DFT results

Formula  Space group  Case  Functional  Remark  Volume [Å³ per atom]  experiment
Pb3CaBa2O9  P-3m1, #164  -  PBEsol  -  15.4  -
Zr2CN  P4/mmm  +3% biaxial strain in the (100) plane  PET-MAD-S 1.6 (machine-learned potential)  -  13.2  -
spinel Co3S4  -  +0.75% biaxial strain parallel to (110)  PET-MAD-S 1.6 (machine-learned potential)  -  14.2  unstrained Co3S4 (Fd-3m): volume = 14.91 Å³/atom (diffraction)
ordered Hf0.5Zr0.25Ti0.25O2  C222, #21  under uniaxial strain of -0.8% in the [001] direction  PET-OMAD-S (machine-learned potential)  -  13.3  -
ordered Ge0.25Si0.75O2  C2/m, #12  -  PBE  -  8.5  -
ordered Mg0.5Zn0.5O  C2/m, #12  5 GPa  SevenNet-0 (machine-learned potential)  -  9.6  -
Ni6FeOs  C2/m, #12  +3% biaxial strain parallel to (001)  MACE-MPA-0 (machine-learned potential)  -  11.9  -
Ni2TeO  P4/mmm  -  CHGNet 0.3.0 (machine-learned potential)  not the ground state  14.4  -
SbGe2BiSe5  P3m1, #156  -  rev-vdW-DF2  -  25.9  -
Pt2TaTe6  C2/m, #12  -  LDA  -  25.5  -
NiYGe3  Cmmm, #65  -  PBEsol  -  17.5  -
BiGaFe3Y  P-6m2, #187  -  PBEsol  -  17.1  -
ordered Sn0.5Ge0.5Se0.5Te0.5  P4mm, #99  under uniaxial strain of +1.5% in the [100] direction  SevenNet-l3i5 (machine-learned potential)  -  29.2  -
Te  C2/m, #12  -  LDA  doubtful: it relaxed to a cell whose proportions differ from the given one's by over 8%  31.4  Te (P3121): volume = 33.99 Å³/atom (diffraction)
BiScO3  R32, #155  -  SevenNet-l3i5 (machine-learned potential)  -  14.3  BiScO3 (C2): volume = 13.73 Å³/atom (diffraction)
ScInO3  R3c  -1% biaxial strain in the (10-10) plane  r2SCAN  -  12.1  -
CSi2  Imma, #74  -  PBEsol  -  14.0  -
AlY2ScO6  R3, #146  -  LDA  -  11.7  -
NbZrS3Te  P3m1, #156  -  PBE+D3(BJ)  -  21.2  -
Zr4HfO10  R-3m  at 8 GPa  SevenNet-l3i5 (machine-learned potential)  -  10.9  -
YGaAl2O6  R32  +1% biaxial strain in the (0001) plane  PBE  -  10.8  -
AuInO  Cmme, #67  -3% biaxial strain parallel to (100)  PET-MAD-S 1.6 (machine-learned potential)  -  19.8  -
ordered Sc0.8In0.2N  R-3m, #166  -1% biaxial strain parallel to (0001)  MACE-MPA-0 (machine-learned potential)  -  11.6  -
Ti2ZrNbSi4  Pmmm, #47  under uniaxial strain of +2.4% in the [001] direction  PBEsol  -  15.4  -
TiSi  Cmmm, #65  +1% biaxial strain parallel to (100)  PET-OMat-S (machine-learned potential)  -  14.8  -
LiPbFeF6  P-31c  -  PBE+U  -  14.4  -
RuMnAs  P-62m, #189  -3% biaxial strain parallel to (0001)  PBE  -  14.4  unstrained RuMnAs (P-62m): volume = 14.76 Å³/atom (diffraction)
SnTiBa2O6  Amm2, #38  under uniaxial strain of +2.4% in the [001] direction  PBEsol  -  13.8  -
AlBN2  P-62m, #189  1 GPa  rev-vdW-DF2  -  10.8  -
WMo6  Fmmm  -  PET-OMat-S (machine-learned potential)  -  15.8  -
OsAgS3  R3c  -2% biaxial strain in the (0001) plane  SevenNet-l3i5 (machine-learned potential)  -  18.1  -
Fe2Ru3Ni3  Pmmm  +1.2% uniaxial strain along [010]  PBEsol  -  11.8  -